Simulation summary

[r2SCAN] Ba2TiSnO6 [Pmm2], +1.6% uniaxial strain along [001]: largest Ti–ligand distance in the first coordination shell = 2.035 angstrom, average Poisson strain = -0.347 %
[PET-OMAD-S (machine-learned potential)] Sn5STe4 [I4/mmm], +1% biaxial strain in the (001) plane: E_strain = 2.186 meV/atom, average in-plane normal stress (+ tensile, − compressive) = 1.167 GPa
[PET-OMAD-S (machine-learned potential)] hexagonal Cs₃Ag₃Bi₂ [P6̄m2, #187] (remark: without LO-TO splitting): ω_max(Γ) = 138 cm-1
[r2SCAN] ilmenite NaSbO₃, (0001) biaxial strain, ε = +0.5%: conduction-band effective mass = 0.40 m_0
[MACE-MPA-0 (machine-learned potential)] Hf2ZrNbS8 [P-42m], at 5 GPa: volume per atom = 19.6 Å³ per atom
[PBE] monoclinic GeSi₂O₆ [C2, #5], (001) biaxial strain, ε = +1%: conduction-band effective mass = 0.56 m_0
[PBE+D3(BJ)] PbTiCl6 [R3]: ΔH_f = -1.50 eV per atom
[r2SCAN] tetragonal GeSb₂Se₄ [I4̄m2, #119]: volume per atom = 26.1 Å³ per atom
[PBE] trigonal LaLuO₃ [P3m1, #156]: volume per atom = 14.6 Å³ per atom
[MACE-MPA-0 (machine-learned potential)] orthorhombic Zr₂TiVSi₄ [Pmm2, #25], P = 9 GPa: volume per atom = 15.2 Å³ per atom
[r2SCAN] rhombohedral ordered SnS₁.₂₅Se₀.₇₅ [R3m, #160], uniaxial [11̄00] strain of -2.25%, laterally clamped: directionally averaged hole effective mass (harmonic mean) = 0.656 m_0, E_strain = 3.712 meV/atom, σ_uniaxial (tensile > 0) = -2.076 GPa
[HSE06@PBE] HfPt₂SSe₅, sheet, uniaxial Δa/a_0 = +2%, with a the shortest lattice vector (remark: doubtful): electron affinity = 4.60 eV
[PBEsol] orthorhombic ordered Si₀.₅Sn₀.₅ [I2₁2₁2₁, #24]: transverse wave speed c_T in a polycrystalline solid = 2.838 km s⁻¹, θ_D from the mean sound velocity = 314.4 K
[PBE] BP [P-6m2]: volume per atom = 10.4 Å³ per atom; vs experiment: BP (F-43m): volume = 11.68 Å³/atom (diffraction)
[PET-OMat-S (machine-learned potential)] rhombohedral Li₇VO₆ [R3, #146] (remark: without LO-TO splitting): ω_max(Γ) = 684 cm-1
[PBE] tetragonal Ge₂HfSnO₆ [P4/mmm, #123]: ΔH_f = -1.56 eV per atom
[revPBE] tetragonal MnFePtNi₉ [P4mm, #99] (remark: doubtful: it includes the strain energy of another functional's geometry): ΔH_f = -0.09 eV per atom
[EAM (force field)] tetragonal Fe₂PtNi₉ [P4/mmm, #123]: elastic stiffness constant C44 = 116.6 GPa, Voigt-Reuss-Hill Poisson ratio ν_VRH = 0.323, polycrystalline longitudinal sound velocity = 5.109 km s⁻¹, transverse wave speed c_T in a polycrystalline solid = 2.613 km s⁻¹, θ_D from the mean sound velocity = 390.0 K
[PBE0@PBE] Sn₃PbS₂Se₂, sheet (remark: doubtful): IP = 5.04 eV
[PBEsol] rhombohedral ZnSiO₃ [R32, #155], uniaxial strain ε = -3% along [0001]: calculated band gap = 3.27 eV
[HSE06@PBE] rhombohedral BaHgSe₂ [R3̄m, #166]: calculated smallest direct gap = 3.326 eV; vs experiment: BaHgSe2 (Pmc21): band gap = 1.56 eV (optical diffuse reflectance spectroscopy)
[r²SCAN+D3(BJ)-ATM] orthorhombic HfSnO₄ [Pmma, #51], (100) biaxial strain, ε = -3%: directionally averaged hole effective mass (harmonic mean) = 3.718 m_0, E_strain = 27.32 meV/atom, average in-plane normal stress (+ tensile, − compressive) = -7.472 GPa
[MACE-MPA-0 (machine-learned potential)] orthorhombic ordered In₀.₅Ga₀.₅As₀.₅Sb₀.₅ [Pmm2, #25]: volume per atom = 29.8 Å³ per atom
[SevenNet-l3i5 (machine-learned potential)] cubic ordered PbHf₀.₅Zr₀.₅O₃ [Fm3̄m, #225]: ΔH_f = -2.46 eV per atom
[PBE] monoclinic Mg₄AuBi₂Sb₃ [Pm, #6], uniaxial strain ε = +1.2% along [100]: volume per atom = 31.1 Å³ per atom
[MACE-MPA-0 (machine-learned potential)] trigonal IrFe₂Ni [P3m1, #156]: volume per atom = 12.8 Å³ per atom
[PBE] rhombohedral BiNiO₃ [R3c, #161], (112̄0) biaxial strain, ε = +3%: net magnetic moment μ = 0.17 μ_B/atom
[r²SCAN+rVV10] orthorhombic TiNiAl₄ [Amm2, #38], shear strain of +3% between the [100] and [001] directions: density of states within about 0.2 eV of the Fermi energy = 0.493 states/eV per atom, E_strain = 4.033 meV/atom, τ = 2.999 GPa
[SevenNet-l3i5+D3(BJ) (machine-learned potential)] tetragonal AgSbO₂ [P4mm, #99]: volume per atom = 14.1 Å³ per atom
[PBEsol] Hf3V3C4 [P3m1]: density of states within about 0.2 eV of the Fermi energy = 0.513 states/eV per atom
[HSE06@PBE] Be4I5Br3 [P1], at 1 GPa: calculated band gap = 5.04 eV
[PBEsol] hexagonal GaLuO₃ [P6₃/mmc, #194]: D_calc = 7.564 g cm⁻³, mean nearest-neighbour distance = 2.102 angstrom, a-axis length = 3.448 angstrom, length of lattice vector c = 12.48 angstrom, ⟨d⟩ from the Ga site to its 6 NNs = 2.177 angstrom; vs experiment: GaLuO3 (phase not stated): density = 8.8 g/cm³